cesium copper arsenide (CsCuAs) (space group C2/m), (010) facet, 4.1 Å thick film / r2SCAN+SOC / calculated smallest direct gap: 0.319 eV
Sc4ZnC2Bi (space group P-6m2), (11-20) facet, 6.7 Å thick film / HSE06 / calculated band gap: 0.0 eV
YAu intermetallic (space group Cmcm) / PET-OMat-S (machine-learned potential) / volume: 24 Å³/atom; vs measured: YAu (Pm-3m): volume 22.54 Å³/atom (diffraction)
calcium copper arsenide (CaCuAs) (space group P-6m2), (11-20) facet, 6.1 Å thick film / r2SCAN+rVV10 / work function: 3.8 eV
Ta6WMo5 intermetallic (space group Immm), (001) facet, 20.3 Å thick film / HSE06 / density of states within about 0.2 eV of the Fermi level: 0.602 states/eV per atom
Cu3PSe4 (space group Pmn21), C substituting for P, 1 in 4 / HSE06 (remark: doubtful: it includes the strain energy of another functional's geometry) / substitution energy: 3.2 eV
calcium zinc germanide (CaZnGe) (space group P-6m2) / MACE-MPA-0 (machine-learned potential) / shear modulus (Hill average): 30.52 GPa / Young's modulus (Hill average): 75.11 GPa / elastic constant C11: 120.0 GPa / elastic constant C12: 33.48 GPa / elastic constant C13: 30.83 GPa / elastic constant C33: 42.85 GPa
scandium iridium cobalt boride (ScIrCoB2) (space group I-4m2), neutral Co vacancy, relative to the pure elements, supercell of 25 atoms / r2SCAN+rVV10 / formation energy: 2.0 eV
LaIrAl2 intermetallic (space group R3m) / r2SCAN / density of states within about 0.4 eV of the Fermi level: 0.640 states/eV per atom
Mg3ScNi4 (space group P4/mmm), (110) surface, 8.7 Å film / HSE06 / density of states within about 0.2 eV of the Fermi level: 0.300 states/eV per atom
Ti2Cu3Al3 (space group Pmmm), Sn substituting for Al (site 2 of 3), 1 in 12 / HSE06 / density of states within about 0.4 eV of the Fermi level: 0.512 states/eV per atom
barium calcium hafnium oxide (BaCaHf2O6) (space group Imm2), N-on-O substitution (site 2 of 3), 1/18 substitution / SevenNet-0 (machine-learned potential) / substitution energy: 5.2 eV
BaPbTiSnO6 (space group Pmmm) / r2SCAN / bulk modulus: 175 GPa
MgAl2SeS3 (space group Cm) / HSE06 / bulk modulus: 44 GPa
L12 TiIr3 / OFR2 / density of states within about 0.4 eV of the Fermi level: 0.733 states/eV per atom
Ag5Al7 (space group P2/m) / LDA / density of states within about 0.4 eV of the Fermi level: 0.336 states/eV per atom
PtPdNi2 intermetallic (space group R3m), (11-20) facet, 6.7 Å thick film / PBEsol / calculated band gap: 0.0 eV
yttrium palladium zinc germanide (YPdZnGe2) (space group I-4m2), Sb-on-Ge substitution, 1/10 substitution / PBEsol (remark: doubtful) / substitution energy: 0.7 eV
CaMgLa2 intermetallic (space group P4mm) / PBEsol / elastic constant C13: 20.93 GPa / elastic constant C33: 33.53 GPa / elastic constant C44: 25.10 GPa / Poisson's ratio (Hill average): 0.239 / longitudinal speed of sound in a polycrystal: 3.283 km/s / transverse speed of sound in a polycrystal: 1.923 km/s
RuCuAl4 intermetallic (space group P4/mmm), neutral Cu antisite on the Ru site, cell size N_atoms = 24 / PBEsol / density of states within about 0.4 eV of the Fermi level: 0.430 states/eV per atom
HfFeCo4 intermetallic (space group F-43m), neutral Co antisite on the Hf site, cell size N_atoms = 24 / r2SCAN / density of states within about 0.4 eV of the Fermi level: 0.902 states/eV per atom / spin polarisation near the Fermi level: -60.11 % / net spin moment of the cell: 38.8 μB / largest spin moment on one atom: 3.167 μB
Mg2Ga intermetallic (space group P63/mmc), (0001) facet, 7.2 Å thick film / WC (remark: doubtful: it includes the strain energy of another functional's geometry) / surface energy: 0.6 J/m2
yttrium copper silicide (YCuSi) (space group Pmmm), neutral Cu vacancy, relative to the pure elements, supercell of 24 atoms / PET-OMAD-S (machine-learned potential) / formation energy: 1.2 eV
Be2Zn4SSe5 (space group P3m1), neutral S antisite on the Se site (site 5 of 5), relative to the pure elements, supercell of 48 atoms / r2SCAN / formation energy: -0.2 eV
Ir6SnGe2B6 (space group Fmmm) / optPBE-vdW / density of states within about 0.4 eV of the Fermi level: 0.370 states/eV per atom
Zr2In9 intermetallic (space group P-3m1), Nb-on-Zr substitution, 1/6 substitution / PET-OMAD-S (machine-learned potential) / substitution energy: 1.5 eV
ordered Ta0.75Nb0.25W (space group Pmmm), Sc-on-Ta substitution (site 1 of 2), Sc doping level: 8.33% / r2SCAN+SOC / density of states within about 0.4 eV of the Fermi level: 0.799 states/eV per atom
InGa2As2Sb (space group I-4m2), (100) surface, 10.5 Å film / SevenNet-l3i5 (machine-learned potential) / surface energy: 0.5 J/m2
magnesium cadmium selenide (Mg2CdSe3) (space group Cc), (010) facet, 6.3 Å thick film / HSE06 / calculated band gap: 3.2 eV
dititanium nitride (Ti2N) (space group P-31m), (10-11) facet, 6.5 Å thick film / PBEsol / surface energy: 2.5 J/m2
yttrium palladium zinc silicide (Y2Pd4ZnSi3) (space group P-4m2), neutral native Y interstitial, relative to the pure elements, supercell of 30 atoms / r2SCAN / formation energy: 3.1 eV
ordered Zr0.75Ti0.25As (space group P3m1), neutral Zr vacancy (site 3 of 3), relative to the pure elements, supercell of 32 atoms / r2SCAN / formation energy: 3.1 eV